{"compound": "MgGeN2 (magnesium germanium nitride)", "space_group": "R3m", "method": "GW (G0W0@PBE)", "theoretical smallest direct gap [eV]": 1.341, "observed": "MgGeN2 (Pna21): band gap = 4.28 eV (film, optical transmittance)"}
{"compound": "HfZrN2F2", "space_group": "P-4m2", "system": "+3% uniaxial strain along [110], other dimensions held", "method": "PBE", "uniaxial stress, positive in tension [GPa]": 12.28}
{"compound": "In4PAs2Sb", "space_group": "I-42m", "method": "GFN1-xTB (tight binding)", "volume [Å³ per atom]": 29}
{"compound": "Cu2BC2", "space_group": "I4/mmm", "method": "PBE", "density of states within about 0.2 eV of the Fermi level [states/eV per atom]": 0.321}